1. M-YTaO4 in C2/c: PET-OMAD-S (machine-learned potential) GH 76.53 GPa, Young's modulus (Voigt–Reuss–Hill average) 197.9 GPa, Poisson's ratio νH in the Hill approximation 0.293, vL (polycrystal) 5.842 km/s, polycrystalline shear wave velocity 3.163 km/s, Debye temperature derived from elastic moduli 458.0 K [experimental value: YTaO4 (P2/c): Young's modulus = 182 GPa (film, nanoindentation)]
2. indium scandium nitride (InScN2) in P3m1, #156, with the lattice vectors of YScN2: DFT-PBEsol directionally averaged hole effective mass (harmonic mean) 0.419 mₑ